Formula & Space group & System & Functional & Remark & Result & lab value \\
\hline
LiCaAlF6 & P-31c & +2% biaxial strain in the (0001) plane & PBE & - & calculated smallest direct gap 7.545 eV & unstrained LiCaAlF6 (P-31c): band gap 12.65 eV (single crystal, synchrotron VUV reflection and luminescence excitation spectra) \\
In$_2$CdSe$_2$Te$_2$ & Ama2 & - & HSE06@PBE & - & calculated band gap 0.79 eV & - \\
ThSi$_2$ & I4/mmm & - & PBEsol & doubtful & density of states within about 0.2 eV of the Fermi level 0.705 states/eV per atom & - \\
CoPt2Ni & P3m1 & +3% biaxial strain in the (0001) plane & PET-OMat-S (machine-learned potential) & - & energy relative to the unstrained cell 26.07 meV/atom; mean in-plane stress, positive in tension 9.447 GPa & - \\
A15 Nb3Si & Pm-3n & at 6 GPa & PBE & - & volume 16.2 Å³ per atom & Nb3Si (Pm-3m) at ambient pressure: volume 18.79 Å³/atom (diffraction) \\
AuAgBa$_2$As$_2$ & P$\bar{6}$m2 & - & LDA & doubtful & density of states within about 0.2 eV of the Fermi level 0.051 states/eV per atom & - \\
Al$_2$LuScO$_6$ & P2$_1$/c & 9 GPa & HSE06 & - & calculated band gap 5.00 eV & - \\
fcc Ag & - & - & PBE & - & density of states within about 0.2 eV of the Fermi level 0.270 states/eV per atom; mean Fermi velocity 14.22 10⁵ m/s; shear modulus (Hill average) 26.37 GPa; Young's modulus (Hill average) 71.95 GPa; elastic constant C11 103.2 GPa; elastic constant C12 81.13 GPa & shear modulus 29 GPa (polycrystal, cast block, average over directions, torsion), Young's modulus 75.8 GPa (fcc, average), C11 124 GPa (A1, single crystal, 298 K, adiabatic), C12 89.7 GPa (single crystal, 293 K, isothermal) \\